| compound | symmetry | theory | mean atomic volume [A^3/atom] | experimental value |
|---|---|---|---|---|
| Co₂Ti | C2/m, #12 | DFT-PBEsol | 11.5 | Co2Ti (Fd-3m): volume = 12.55 Å³/atom (diffraction) |